Simulation summary

Calculations on monoclinic CuCdGaS<sub>3</sub> (Cm, monoclinic) with GGA-PBEsol yield a volume per atom of 20.2 Å3/atom.

Calculations on orthorhombic HfNiGe (Pnma, orthorhombic) with r²SCAN yield a volume per atom of 15.1 Å3/atom.

Calculations on rhombohedral CdTlAs<sub>3</sub>O<sub>6</sub> (R3, rhombohedral) with GGA-PBEsol yield a volume per atom of 19.4 Å3/atom.

Calculations on hexagonal Al<sub>5</sub>C<sub>3</sub>N (P6<sub>3</sub>mc, hexagonal) (+1% uniaxial strain along [11-20]) with vdW-DF3-opt2 yield a volume per atom of 11.6 Å3/atom. In experiments on unstrained Al5C3N (P63mc), the volume is 11.22 Å³/atom (diffraction).

With HSE, we obtain for tetragonal Mn<sub>4</sub>BC (I422, tetragonal) a volume per atom of 8.2 Å3/atom.

Calculations on tetragonal ZrTiAg (I4mm, tetragonal) (-1% uniaxial strain along [100]) with r²SCAN+D3(BJ) yield a volume per atom of 18.7 Å3/atom.

Calculations on Mg2STe (R3m) with WC yield a volume per atom of 27.6 Å3/atom.

With r²SCAN, we obtain for rhombohedral In<sub>3</sub>GaSbAs<sub>3</sub> (R3m, rhombohedral) a volume per atom of 28.6 Å3/atom.